HSE12 run on La2YIn3S6 [C2/m], +2.25% biaxial strain in the (010) plane finished: theoretical direct gap Eg,dir = 2.570 eV
HSE06+D3(BJ) run on C4HN5 [P21/c], (010) plane strained biaxially by +1.6% finished: theoretical direct gap Eg,dir = 5.237 eV
r2SCAN0 run on V2O5 [Pbam], keeping the Ta2O5 lattice finished: theoretical direct gap Eg,dir = 3.409 eV; vs measured: unstrained V2O5 (Pmmn): smallest direct gap 2.3 eV (powder, diffuse reflectance)
r2SCAN run on NaNbS2 [P-6m2], -3% biaxial strain in the (0001) plane, other dimensions held finished: theoretical direct gap Eg,dir = 1.806 eV
HSE06+D3 run on C2Cl4N3P [Cmcm], at 0.5 GPa finished: theoretical direct gap Eg,dir = 4.907 eV, hole effective mass (harmonic mean over directions) = 1.676 m₀
HSE06 run on CuNbS3 [R-3] finished: theoretical direct gap Eg,dir = 0.972 eV, median of the optical transition energies = 1.997 eV
LDA run on NaSc2SbO6 [R3] finished: theoretical direct gap Eg,dir = 3.791 eV
r2SCANh run on MgSn4S2Te3 [I4/mmm] finished: theoretical direct gap Eg,dir = 0.624 eV
WC run on CdHg2ZnTe4 [I-4], (001) plane strained biaxially by +0.8% (remark: doubtful: the gap is so narrow that the bands may be crossed or inverted) finished: theoretical direct gap Eg,dir = 0.116 eV
PBEsol0 run on C3H5NTe2 [P-1], at 4 GPa finished: theoretical direct gap Eg,dir = 2.703 eV
DD-r2SCANH run on NbF5 [P4/n], at 6 GPa finished: theoretical direct gap Eg,dir = 9.459 eV
HSE06+D3(BJ) run on Ga4S3Se2Te [Cm], keeping the In4S3Se2Te lattice finished: theoretical direct gap Eg,dir = 0.891 eV
GW (G0W0@r2SCAN) run on C6H22N2O6P2 [P21/c] finished: theoretical direct gap Eg,dir = 9.399 eV
LDA run on C38H22 [P21/c] finished: theoretical direct gap Eg,dir = 1.444 eV
r2SCAN run on CdMgZn3O5 [P1] finished: theoretical direct gap Eg,dir = 1.265 eV
DD-r2SCANH run on alpha-Si3N4, applied [0001]–[11-20] shear of +3.6% finished: theoretical direct gap Eg,dir = 7.166 eV; vs measured: unstrained Si3N4 (P31c): optical gap 5.6 eV (powder, diffuse reflectance edge)